Relaxed structures from a DFT study of Gd on Be's site in BeO (P63mc)

They can include metastable forms and reference structures, such as a clean host or a free molecule. Learned potentials proposed many of the starting structures, and made any amorphous part.

A periodic cell (Be51GdO52, charge -2, net moment 1 μB), relaxed in DD-RSH-CAM with forces of up to 0.24 eV/Å left:
104
Lattice="6.7271 6.991 0 -2.6908 9.3213 0 4.0363 2.3303 8.741" pbc="T T T"
Be 5.268 6.128 0.005
Be 3.943 8.51 0.009
Be 1.407 4.078 0.061
Be 5.335 11.09 0.067
O -1.357 8.554 1.634
O 1.335 8.555 1.645
O -0.006 10.863 1.634
O 2.695 10.876 1.638
O 4.02 13.237 1.642
O 1.369 3.929 1.693
O 4.027 3.87 1.657
O 0.002 6.225 1.652
O 2.707 6.239 1.671
O 5.36 6.208 1.672
O 4.026 8.55 1.663
O 5.364 10.927 1.694
O 6.711 8.592 1.925
Be 2.683 3.099 2.189
Be 4.028 5.425 2.224
Be 1.353 5.472 2.217
Be -0.01 7.784 2.183
Be 2.688 7.786 2.196
Be 5.376 7.781 2.232
Be -1.366 10.113 2.223
Be 1.343 10.104 2.172
Be 4.039 10.107 2.181
Be 2.695 12.423 2.167
Be 5.377 12.464 2.201
Be 4.019 14.779 2.182
Be 6.723 10.137 2.251
O 2.66 3.081 3.804
O 1.345 5.47 3.837
O -0.013 7.791 3.814
O 2.681 7.797 3.823
O 1.342 10.1 3.808
O 4.054 10.086 3.817
O 2.73 12.396 3.772
O 5.382 12.444 3.814
O 4.02 14.767 3.823
O 4.02 5.404 3.872
O 8.068 7.749 3.855
O 5.35 7.755 3.872
O 6.715 10.143 3.871
Be 2.703 10.84 4.342
Be 4.042 13.209 4.336
Be 4.052 3.772 4.391
Be 1.335 3.915 4.367
Be 2.676 6.244 4.388
Be 5.351 6.205 4.4
Be 4.032 8.544 4.385
Be 1.323 8.557 4.362
Be 6.72 8.557 4.364
Be -0.017 10.858 4.38
Be 5.378 10.899 4.377
Be 6.718 13.23 4.414
Be 5.36 15.531 4.389
O 4.126 3.375 5.872
O 4.047 13.193 5.944
O 5.384 6.272 6.016
O 2.663 6.403 5.972
O 4.055 8.545 6.028
O 1.292 8.577 5.997
O 6.727 8.573 6.016
O 2.757 10.712 5.958
O 5.377 10.887 6.013
O 8.046 10.865 5.952
O 6.612 13.292 5.963
O 5.314 15.525 6.022
O 6.665 17.764 5.983
Be 2.822 12.266 6.415
Be 2.637 3.094 6.491
Be 1.312 10.11 6.511
Be 6.734 10.138 6.537
Be 5.429 12.464 6.516
Be 3.955 14.72 6.548
Be 6.684 14.738 6.525
Be 8.041 7.732 6.551
Be 5.41 7.805 6.558
Be 2.628 7.859 6.551
Be 4.073 10.06 6.554
Be 3.956 5.765 6.708
Be 8.744 12.122 6.754
O 3.106 12.157 8.023
O 8.977 9.809 8.116
O 6.672 5.391 8.222
O 8.01 7.649 8.221
O 2.587 7.934 8.208
O 5.486 7.9 8.213
O 4.079 10.024 8.212
O 6.653 10.144 8.204
O 5.487 12.44 8.197
O 6.71 14.767 8.207
O 8.039 17.154 8.19
Gd 4.028 3.991 8.329
O 4.047 6.139 8.272
O 8.15 12.437 8.281
Be 4.056 8.536 8.733
Be 6.767 8.602 8.74
Be 2.765 10.797 8.71
Be 5.368 10.884 8.724
Be 4.139 13.14 8.709
Be 6.785 13.205 8.704
Be 5.342 15.477 8.739
Be 8.012 15.615 8.729

A periodic cell (Be51GdO52, charge -3), relaxed in DD-RSH-CAM with forces of up to 0.15 eV/Å left:
104
Lattice="6.7271 6.991 0 -2.6908 9.3213 0 4.0363 2.3303 8.741" pbc="T T T"
Be 1.408 4.076 0.075
Be 5.326 11.093 0.074
O -1.352 8.548 1.644
O 1.343 8.557 1.644
O 0.002 10.854 1.65
O 2.699 10.877 1.637
O 4.023 13.242 1.639
O 1.363 3.94 1.706
O 4.029 3.873 1.656
O 0.006 6.222 1.652
O 2.713 6.244 1.666
O 5.367 6.22 1.665
O 4.034 8.555 1.658
O 5.357 10.933 1.706
O 6.722 8.605 1.912
Be 2.68 3.101 2.177
Be 4.036 5.427 2.219
Be 1.359 5.48 2.22
Be -0.002 7.783 2.187
Be 2.696 7.788 2.194
Be 5.384 7.795 2.232
Be -1.359 10.116 2.231
Be 1.351 10.106 2.18
Be 4.037 10.115 2.188
Be 2.697 12.429 2.161
Be 5.375 12.471 2.205
Be 4.025 14.784 2.189
Be 6.721 10.147 2.26
O 2.643 3.085 3.777
O 1.354 5.477 3.835
O 0.008 7.789 3.801
O 2.696 7.8 3.819
O 8.072 7.762 3.847
O 1.348 10.104 3.812
O 4.049 10.1 3.823
O 2.733 12.404 3.759
O 5.386 12.454 3.813
O 4.027 14.774 3.816
O 4.034 5.411 3.862
O 5.354 7.777 3.857
O 6.711 10.157 3.874
Be 4.043 13.226 4.345
Be 4.036 3.763 4.362
Be 1.339 3.924 4.362
Be 2.696 6.243 4.394
Be 5.38 6.228 4.399
Be 1.334 8.557 4.37
Be 4.038 8.559 4.391
Be 6.73 8.565 4.363
Be -0.014 10.863 4.388
Be 2.696 10.863 4.374
Be 5.374 10.912 4.385
Be 6.725 13.241 4.417
Be 5.376 15.539 4.425
O 4.043 3.275 5.794
O 8.047 10.874 5.946
O 4.039 13.164 5.928
O 2.692 6.385 5.969
O 5.402 6.372 5.976
O 1.335 8.572 5.993
O 4.064 8.565 6.027
O 6.739 8.601 6.005
O 2.755 10.724 5.977
O 5.383 10.896 6.015
O 6.617 13.291 5.959
O 5.442 15.58 5.973
O 6.658 17.756 5.987
Be 2.622 3.065 6.464
Be 8.05 7.697 6.528
Be 2.651 7.845 6.546
Be 5.432 7.834 6.549
Be 1.323 10.11 6.502
Be 6.738 10.149 6.533
Be 2.76 12.37 6.455
Be 5.412 12.491 6.51
Be 6.667 14.759 6.496
Be 4.067 10.082 6.556
Be 6.038 5.105 6.744
Be 4.047 5.716 6.712
Be 8.78 12.118 6.75
O 8.988 9.805 8.102
O 3.112 12.124 8.08
O 8.009 7.649 8.222
O 2.591 7.933 8.209
O 5.487 7.896 8.215
O 4.09 10.011 8.218
O 6.662 10.148 8.206
O 5.49 12.443 8.199
O 6.713 14.765 8.207
O 8.037 17.147 8.195
Gd 4.042 3.998 8.337
O 6.657 5.383 8.292
O 4.035 6.145 8.315
O 8.157 12.436 8.282
Be 9.304 8.449 8.731
Be 4.062 8.526 8.73
Be 6.772 8.597 8.729
Be 2.77 10.775 8.725
Be 7.992 10.844 8.739
Be 5.37 10.888 8.718
Be 4.136 13.128 8.734
Be 6.787 13.21 8.691
Be 5.334 15.469 8.709
Be 8.01 15.611 8.72

A periodic cell (Be51GdO52, charge -4, net moment 1 μB), relaxed in DD-RSH-CAM with forces of up to 0.11 eV/Å left:
104
Lattice="6.7271 6.991 0 -2.6908 9.3213 0 4.0363 2.3303 8.741" pbc="T T T"
Be 1.384 4.059 0.025
Be 5.264 6.109 0.046
Be -1.258 8.445 0.034
Be 0.129 10.794 0.031
Be 5.346 11.064 0.042
Be 3.909 8.516 0.073
O 1.328 3.934 1.649
O 4.023 3.875 1.625
O 0.012 6.22 1.647
O 2.706 10.867 1.606
O 4.055 13.233 1.61
O 5.381 6.181 1.725
O 2.705 6.254 1.651
O -1.347 8.52 1.707
O 1.332 8.564 1.656
O 4.001 8.578 1.738
O 0.018 10.861 1.673
O 5.367 10.914 1.689
O 6.722 8.546 2.007
Be 2.643 3.095 2.111
Be 2.731 12.419 2.078
Be 4.031 5.446 2.182
Be 1.353 5.471 2.195
Be 0.001 7.779 2.208
Be 2.677 7.798 2.217
Be 1.357 10.118 2.191
Be 4.029 10.123 2.216
Be 5.389 12.457 2.192
Be 4.037 14.763 2.219
Be 5.364 7.766 2.273
Be -1.339 10.09 2.278
Be 6.711 10.117 2.26
O 2.804 12.417 3.625
O 2.57 3.102 3.663
O 4.02 5.44 3.794
O 1.346 5.479 3.812
O 0.023 7.795 3.82
O 2.679 7.801 3.84
O 1.355 10.128 3.818
O 4.039 10.12 3.846
O 5.404 12.455 3.8
O 4.04 14.774 3.838
O 5.338 7.77 3.893
O 8.098 7.767 3.887
O 6.693 10.158 3.871
Be 4.037 3.809 4.052
Be 1.326 3.923 4.343
Be 4.049 13.218 4.329
Be 2.681 6.235 4.389
Be 5.377 6.217 4.401
Be 1.338 8.583 4.397
Be 4.024 8.571 4.405
Be 6.732 8.564 4.367
Be 0.013 10.926 4.405
Be 2.669 10.937 4.399
Be 5.368 10.916 4.393
Be 6.727 13.244 4.415
Be 5.392 15.551 4.447
O 4.067 3.304 5.39
O 8.047 10.862 5.918
O 4.029 13.145 5.908
O 2.69 6.34 5.963
O 5.393 6.328 5.974
O 9.376 8.508 6.015
O 1.343 8.588 6.013
O 4.052 8.567 6.032
O 6.73 8.591 6.011
O 2.734 10.772 6.002
O 5.382 10.895 6.016
O 6.605 13.302 5.953
O 5.47 15.612 5.986
Be 2.883 3.209 6.344
Be 2.541 12.548 6.38
Be 8.082 7.741 6.533
Be 2.656 7.818 6.538
Be 5.419 7.806 6.54
Be 6.755 10.148 6.529
Be 5.39 12.491 6.501
Be 6.682 14.771 6.497
Be 4.039 10.111 6.558
Be 1.333 10.188 6.558
Be 6.05 5.05 6.74
Be 4.049 5.547 6.672
Be 8.773 12.044 6.746
O 4.033 6.087 8.222
O 8.011 7.646 8.214
O 2.607 7.908 8.202
O 5.478 7.886 8.207
O 4.078 10.003 8.215
O 6.629 10.158 8.2
O 5.509 12.451 8.186
O 6.726 14.761 8.205
O 8.042 17.136 8.242
O 6.659 5.376 8.274
O 3.156 12.13 8.297
O 8.168 12.419 8.272
Gd 4.028 3.94 8.443
O 8.928 9.813 8.409
Be 4.063 8.529 8.718
Be 6.778 8.61 8.71
Be 5.343 10.9 8.71
Be 6.804 13.199 8.667
Be 5.331 15.47 8.675
Be 8.032 15.606 8.711

A periodic cell (Be51GdO52, charge -5), relaxed in DD-RSH-CAM with forces of up to 0.29 eV/Å left:
104
Lattice="6.7271 6.991 0 -2.6908 9.3213 0 4.0363 2.3303 8.741" pbc="T T T"
Be 1.377 4.04 0.007
Be 5.352 11.041 0.021
Be 5.254 6.107 0.109
Be -1.236 8.443 0.098
Be 3.892 8.525 0.099
Be 0.159 10.808 0.069
O 1.319 3.927 1.631
O 4.015 3.881 1.62
O 0.016 6.218 1.639
O 2.7 6.251 1.646
O 2.713 10.861 1.596
O 4.08 13.23 1.584
O -1.341 8.509 1.748
O 1.328 8.57 1.662
O 0.04 10.882 1.707
O 5.379 10.905 1.669
O 5.379 6.154 1.768
O 3.979 8.587 1.76
O 6.72 8.532 1.982
Be 2.758 12.414 2.031
Be 2.632 3.104 2.115
Be 4.021 5.448 2.181
Be 1.347 5.47 2.188
Be 0.009 7.777 2.226
Be 2.67 7.803 2.229
Be 1.371 10.127 2.224
Be 5.395 12.446 2.181
Be 4.045 14.743 2.233
Be 5.352 7.763 2.268
Be -1.334 10.09 2.282
Be 4.028 10.121 2.255
Be 6.703 10.106 2.257
O 2.849 12.457 3.547
O 2.545 3.135 3.663
O 4.015 5.438 3.797
O 1.341 5.488 3.797
O 0.014 7.791 3.817
O 2.683 7.793 3.834
O 1.325 10.148 3.84
O 4.097 10.085 3.832
O 5.411 12.444 3.788
O 4.053 14.769 3.849
O 5.343 7.751 3.891
O 8.083 7.769 3.888
O 6.689 10.146 3.856
Be 4.038 3.843 3.953
Be 4.065 13.206 4.315
Be 1.29 3.935 4.354
Be 2.671 6.239 4.387
Be 5.393 6.214 4.398
Be 1.342 8.579 4.44
Be 4.021 8.591 4.397
Be 6.718 8.562 4.369
Be -0.024 10.921 4.415
Be 5.341 10.889 4.39
Be 6.72 13.24 4.418
Be 5.4 15.549 4.456
Be 2.386 11.178 4.562
O 1.497 12.466 5.209
O 7.921 10.923 5.895
O 4.026 13.123 5.901
O 6.567 13.289 5.947
O 2.722 6.279 5.956
O 5.405 6.307 5.973
O 1.345 8.425 5.973
O 4.056 8.536 6.031
O 6.72 8.587 6.009
O 9.348 8.556 6.003
O 2.749 10.747 6.05
O 5.346 10.876 6.022
O 5.477 15.625 5.992
Be 3.135 3.166 6.327
Be 2.506 12.504 6.396
Be 2.638 7.785 6.513
Be 5.418 7.794 6.53
Be 8.099 7.757 6.532
Be 6.723 10.157 6.521
Be 5.379 12.469 6.495
Be 6.715 14.767 6.462
Be 4.052 5.515 6.628
Be 4.025 10.074 6.556
Be 6.062 5.018 6.72
Be 8.77 11.953 6.697
Be 1.347 10.807 6.852
O 4.035 6.037 8.178
O 8.015 7.651 8.216
O 2.622 7.886 8.195
O 5.476 7.867 8.205
O 4.074 9.99 8.23
O 6.619 10.156 8.204
O 5.518 12.45 8.187
O 6.732 14.759 8.207
O 6.66 5.369 8.265
O 8.182 12.399 8.258
O 8.044 17.157 8.332
Gd 4.041 3.896 8.437
O 3.188 12.137 8.428
O 8.915 9.816 8.544
Be 4.061 8.518 8.712
Be 6.778 8.614 8.705
Be 5.332 10.903 8.711
Be 6.819 13.192 8.654
Be 5.338 15.469 8.656
Be 8.047 15.604 8.68

A periodic cell (Be51GdO52, charge -1), relaxed in HSE06 with forces of up to 0.15 eV/Å left:
104
Lattice="6.7271 6.991 0 -2.6908 9.3213 0 4.0363 2.3303 8.741" pbc="T T T"
Be 5.282 6.119 0.011
Be 2.73 6.275 0.004
Be 3.935 8.53 0.015
Be 1.315 13.155 0
Be 1.432 4.091 0.058
Be 5.34 11.087 0.067
O 0 6.224 1.648
O -1.36 8.558 1.631
O 1.334 8.555 1.639
O -0.017 10.867 1.628
O 2.695 10.88 1.643
O 4.019 13.237 1.647
O 1.362 3.914 1.685
O 4.023 3.871 1.656
O 2.702 6.235 1.667
O 5.355 6.211 1.67
O 4.027 8.547 1.66
O 5.371 10.923 1.688
O 6.683 8.581 1.881
Be 2.684 3.1 2.195
Be 4.02 5.422 2.223
Be 1.346 5.469 2.212
Be -0.009 7.782 2.182
Be 2.679 7.786 2.193
Be -1.369 10.105 2.22
Be 1.342 10.103 2.169
Be 4.038 10.107 2.184
Be 2.692 12.427 2.175
Be 5.376 12.466 2.203
Be 4.019 14.778 2.187
Be 5.352 7.766 2.257
Be 6.713 10.14 2.259
O 2.675 3.087 3.822
O 1.34 5.463 3.832
O -0.016 7.788 3.814
O 2.676 7.797 3.819
O 8.066 7.751 3.849
O 1.337 10.101 3.803
O 4.051 10.084 3.818
O 2.72 12.401 3.794
O 5.381 12.44 3.82
O 4.018 14.765 3.827
O 4.014 5.402 3.877
O 5.345 7.742 3.885
O 6.716 10.132 3.873
Be 2.7 10.838 4.335
Be 4.046 13.208 4.343
Be 4.056 3.797 4.408
Be 1.336 3.914 4.362
Be 2.664 6.247 4.371
Be 5.349 6.188 4.407
Be 4.025 8.542 4.388
Be 6.716 8.549 4.364
Be 1.318 8.557 4.36
Be -0.015 10.856 4.363
Be 5.375 10.895 4.378
Be 6.72 13.226 4.414
Be 5.362 15.528 4.383
O 4.147 3.472 5.953
O 5.355 6.214 6.039
O 2.628 6.41 5.963
O 4.051 8.534 6.031
O 9.364 8.467 5.981
O 1.289 8.586 6
O 6.723 8.559 6.011
O 2.749 10.72 5.958
O 5.377 10.884 6.016
O 8.05 10.857 5.96
O 4.056 13.196 5.96
O 6.639 13.279 5.975
O 5.324 15.531 6.021
Be 2.625 3.053 6.45
Be 2.845 12.246 6.415
Be 8.038 7.737 6.549
Be 1.318 10.11 6.516
Be 6.723 10.127 6.537
Be 5.441 12.459 6.524
Be 3.996 14.729 6.534
Be 6.696 14.736 6.529
Be 5.403 7.789 6.564
Be 2.623 7.874 6.552
Be 4.077 10.055 6.554
Be 3.881 5.788 6.676
Be 8.679 12.149 6.748
O 3.089 12.192 8.028
O 9.041 9.848 8.119
O 6.671 5.395 8.21
O 8.019 7.671 8.216
O 2.599 7.927 8.209
O 5.48 7.903 8.211
O 4.077 10.038 8.207
O 6.671 10.14 8.201
O 5.493 12.438 8.198
O 6.713 14.772 8.207
O 8.044 17.159 8.191
O 4.073 6.11 8.25
O 8.15 12.439 8.286
Gd 4.019 4.001 8.368
Be 4.055 8.547 8.737
Be 2.763 10.804 8.716
Be 5.372 10.885 8.725
Be 4.158 13.148 8.713
Be 6.784 13.215 8.716
Be 8.017 15.612 8.738

A periodic cell (Be51GdO52, charge -1), relaxed in DD-RSH-CAM with forces of up to 0.13 eV/Å left:
104
Lattice="6.7271 6.991 0 -2.6908 9.3213 0 4.0363 2.3303 8.741" pbc="T T T"
Be 5.278 6.121 0.006
Be 2.728 6.274 0.006
Be 3.935 8.523 0.013
Be 1.314 13.157 0
Be 1.424 4.099 0.06
Be 5.343 11.095 0.07
O -1.36 8.558 1.63
O 1.335 8.555 1.641
O -0.016 10.866 1.629
O 2.696 10.878 1.643
O 4.017 13.237 1.647
O 1.363 3.917 1.688
O 4.023 3.872 1.657
O 0.001 6.226 1.652
O 2.703 6.236 1.672
O 5.356 6.211 1.67
O 4.028 8.546 1.659
O 5.37 10.925 1.69
O 6.684 8.583 1.889
Be 2.686 3.101 2.193
Be 4.022 5.422 2.226
Be 1.348 5.47 2.216
Be -0.009 7.783 2.182
Be 2.681 7.786 2.195
Be -1.37 10.104 2.222
Be 1.342 10.103 2.168
Be 4.038 10.107 2.183
Be 2.691 12.425 2.175
Be 5.375 12.467 2.204
Be 4.017 14.777 2.186
Be 5.354 7.768 2.261
Be 6.712 10.14 2.263
O 2.673 3.084 3.82
O 1.34 5.464 3.836
O -0.016 7.79 3.812
O 2.677 7.796 3.821
O 8.064 7.751 3.847
O 1.337 10.099 3.804
O 4.052 10.083 3.818
O 2.719 12.398 3.792
O 5.379 12.441 3.818
O 4.017 14.765 3.829
O 4.015 5.4 3.881
O 5.347 7.744 3.885
O 6.716 10.133 3.873
Be 2.701 10.835 4.333
Be 4.043 13.206 4.342
Be 4.056 3.785 4.411
Be 1.337 3.913 4.364
Be 2.664 6.247 4.376
Be 5.346 6.189 4.407
Be 4.027 8.542 4.386
Be 1.318 8.556 4.358
Be 6.717 8.55 4.368
Be -0.017 10.852 4.36
Be 5.376 10.896 4.377
Be 6.715 13.229 4.413
Be 5.361 15.529 4.38
O 4.138 3.439 5.949
O 5.357 6.224 6.04
O 2.633 6.415 5.97
O 4.052 8.538 6.03
O 9.36 8.455 5.977
O 1.289 8.585 5.999
O 6.722 8.561 6.015
O 2.753 10.716 5.957
O 5.381 10.884 6.014
O 8.06 10.856 5.961
O 4.048 13.195 5.957
O 6.621 13.288 5.968
O 5.319 15.532 6.019
Be 2.623 3.031 6.44
Be 2.843 12.239 6.409
Be 8.036 7.733 6.547
Be 1.317 10.104 6.513
Be 6.728 10.13 6.536
Be 5.436 12.461 6.519
Be 3.994 14.731 6.534
Be 6.691 14.737 6.527
Be 5.404 7.797 6.564
Be 2.619 7.877 6.551
Be 4.078 10.056 6.551
Be 3.889 5.813 6.685
Be 8.695 12.146 6.749
O 3.086 12.191 8.025
O 9.046 9.85 8.12
O 6.669 5.394 8.21
O 8.017 7.671 8.217
O 2.597 7.931 8.211
O 5.482 7.907 8.213
O 4.08 10.039 8.208
O 6.672 10.14 8.203
O 5.494 12.439 8.198
O 6.712 14.771 8.207
O 8.043 17.159 8.189
O 4.071 6.115 8.257
O 8.155 12.438 8.284
Gd 4.026 4.004 8.361
Be 4.056 8.553 8.739
Be 2.769 10.804 8.712
Be 5.376 10.885 8.725
Be 4.159 13.143 8.709
Be 6.785 13.213 8.714
Be 8.017 15.613 8.737
